According to MACE-MPA-0 (machine-learned potential), rhombohedral ordered Mg0.5Hg0.5S (No. 166) has a mean atomic volume of 25.0 A^3/atom. At the DFT (r2SCAN) level, monoclinic ordered Sn0.5Ge0.3Si0.2 (No. 8) shows a mean atomic volume of 28.1 A^3/atom. According to hybrid DFT (HSE06), monoclinic Hf2Pt2S2Te5Se (No. 8) (remark: doubtful: it relaxed to a cell whose proportions differ from the given one's by over 8%) has a mean atomic volume of 27.6 A^3/atom. At the MACE-MPA-0 (machine-learned potential) level, ZnPdCuSn (I-4m2) shows a mean atomic volume of 15.8 A^3/atom. At the DFT (PBEsol) level, orthorhombic Ca2MgO3 (No. 71) (at 4.5 GPa) shows a mean atomic volume of 11.8 A^3/atom. At the DFT (r2SCAN) level, tetragonal Cs2MoCl4Br2 (No. 139) shows a mean atomic volume of 32.9 A^3/atom. At the hybrid DFT (HSE06) level, trigonal Ti4Si2CN (No. 164) shows a mean atomic volume of 12.4 A^3/atom. According to r2SCAN+SOC, Ga2Al3N3P2 (R3m) (at 7.5 GPa) has a mean atomic volume of 13.5 A^3/atom. When CaWO4 (I41/a) is measured, the volume is 13.04 Å³/atom (298 K, diffraction). According to hybrid DFT (HSE06), CaWO4 (I41/a) has a mean atomic volume of 13.2 A^3/atom. In the lab, LaNi2P2 (I4/mmm) at ambient pressure shows a volume of 15.47 Å³/atom (diffraction). According to vdW-DF2, LaNi2P2 (I4/mmm) (at 6 GPa) has a mean atomic volume of 16.2 A^3/atom. At the BEEF-vdW level, Zr6Nb (R-3) shows a mean atomic volume of 22.4 A^3/atom. At the MS-PBEl level, rhombohedral CsNa2As (No. 166) shows a mean atomic volume of 36.6 A^3/atom. According to DFT (PBEsol), tetragonal ordered In0.5Al1.5Ru (No. 123) has a mean atomic volume of 15.1 A^3/atom. At the hybrid DFT (HSE06) level, CaPdH6 (R-3m) shows a mean atomic volume of 9.2 A^3/atom. At the DFT (r2SCAN) level, SrCdZnSi2 (I-4m2) shows a mean atomic volume of 20.8 A^3/atom. When CO2 (Pa-3) is measured, the volume is 14.82 Å³/atom (150 K, diffraction). At the r2SCAN+D3(BJ) level, CO2 (R-3m) (remark: doubtful: two programs disagree under rVV10) shows a mean atomic volume of 14.1 A^3/atom.